(010)-oriented Ti$_2$VSi$_2$Ge surface in Cmmm, No. 65, 12.8 Å film
functional: HSE06
average DOS within approximately ±0.2 eV of the Fermi level: 0.387 states/eV per atom

ScBiO$_3$ in P2$_1$/c, No. 14
functional: r2SCAN
cell volume per atom: 14.0 Å3/atom
measured: ScBiO3 (C2): volume 13.73 Å³/atom (diffraction)

tetragonal Cs₂ThBr₅I in I4mm, neutral I(Br) (5-fold site), supercell size: 36 atoms, reference: pure elements
functional: PBEsol
E$_{form}$: 0.53 eV

GeSc$_2$Te$_4$ in I$\bar{4}$m2, No. 119
functional: HSE06
cell volume per atom: 28.9 Å3/atom

TaNb$_3$VN$_5$ in P3m1, No. 156, neutral N vacancy (site 4 of 5), 40-atom cell, from the pure elements
functional: PBEsol
E$_{form}$: 4.74 eV

TiTaMo2Co12 in P-6m2
functional: r2SCAN
average DOS within approximately ±0.4 eV of the Fermi level: 0.861 states/eV per atom

(11$\bar{2}$0)-oriented Ti$_3$TaAl$_2$C$_2$ surface in P3m1, No. 156, 6.1 Å film
functional: HSE06
work function Φ: 3.25 eV

Nb$_2$WSeS$_5$ in Cm, No. 8
functional: rVV10
formation energy per atom: -0.93 eV/atom

CdHg$_3$Se$_4$ in Pmn2$_1$, No. 31, P incorporated on the Se sublattice (site 1 of 3), 1 in 16
functional: PBEsol
remark: doubtful
total spin magnetic moment of the cell: 0.453 μB
largest on-site spin moment: 0.060 μB

Cu$_4$In$_3$Sn in Pmm2, No. 25, neutral In-on-Sn antisite, 32-atom cell, from the pure elements
functional: r²SCAN+SOC
remark: doubtful: it includes the strain energy of another functional's geometry
E$_{form}$: -0.16 eV

Mo$_3$Cr in P4/mmm, No. 123, W incorporated on the Mo sublattice (14-fold site), 1 in 24
functional: HSE06
substitution energy E$_{sub}$: -0.07 eV

Sc3O in R-3c, (10-10) surface, 4.8 Å film
functional: r2SCAN
mean nearest-neighbor separation: 2.113 angstrom
geometric slab thickness excluding atomic radii: 3.709 angstrom
minimum atomic pair distance r$_{min}$: 1.989 angstrom

SrMg$_5$ in P4/mmm, No. 123, neutral Sr vacancy, 54-atom cell
functional: r2SCAN
average DOS within approximately ±0.4 eV of the Fermi level: 0.483 states/eV per atom

Cs$_2$CdS$_2$ in Ibam, No. 72, neutral Cd vacancy, 50-atom cell
functional: PBEsol
calculated largest eigenvalue gap in the neighborhood of the Fermi level: 2.375 eV
calculated electronic gap between occupied and empty levels: 0.000 eV

Ni$_3$Si in Pm$\bar{3}$m, No. 221
functional: MACE-MPA-0 (machine-learned potential)
cell volume per atom: 10.8 Å3/atom

Mg$_4$Ag$_3$Ge in R$\bar{3}$m, No. 166, neutral Mg vacancy (14-fold site), 32-atom cell, from the pure elements
functional: OFR2
remark: doubtful: it includes the strain energy of another functional's geometry
E$_{form}$: 1.24 eV

NbWMo$_2$Si$_2$Ge$_6$ in Imm2, No. 44
functional: r2SCAN
ρ$_{calc}$: 8.907 g/cm3
mean nearest-neighbor separation: 2.669 angstrom
lattice parameter a: 4.678 angstrom
b lattice parameter: 9.355 angstrom
unit-cell parameter c: 8.184 angstrom
mean bond length at the W site for 10-fold coordination: 2.696 angstrom

Hf$_2$ZnN, (11$\bar{2}$0)-oriented film, about 10 Å thick (on the ordered crystal's own axes), with Mn for the outermost Zn
functional: r2SCAN
calculated bandgap energy: 0.00 eV

MgZr6N in P-1, Hf substituting for Zr (14-fold site), 1 in 18
functional: r²SCAN+SOC
average DOS within approximately ±0.4 eV of the Fermi level: 0.870 states/eV per atom

BaPdNiZn in R3m, No. 160
functional: SevenNet-0 (machine-learned potential)
remark: without LO-TO splitting
top zone-centre optical mode: 193 cm⁻¹

Sr$_2$Ni$_2$SnGe$_3$ in Cm, No. 8
functional: LDA
remark: doubtful: it includes the strain energy of another functional's geometry
formation energy per atom: -0.57 eV/atom

MnNiN2 in I-42d
functional: PBEsol
average DOS within approximately ±0.4 eV of the Fermi level: 0.691 states/eV per atom

(001)-oriented Pb$_3$Sn$_2$Se$_5$ surface in Immm, No. 71, 10.7 Å film
functional: HSE06
γ$_{surf}$: 0.43 J m⁻²

Mg$_2$ZnS$_3$ in Cc, No. 9, In incorporated on the Mg sublattice (site 2 of 2), 1 in 12
functional: HSE06
calculated largest eigenvalue gap in the neighborhood of the Fermi level: 2.604 eV
calculated electronic gap between occupied and empty levels: 0.472 eV
total spin magnetic moment of the cell: 1 μB
largest on-site spin moment: 0.251 μB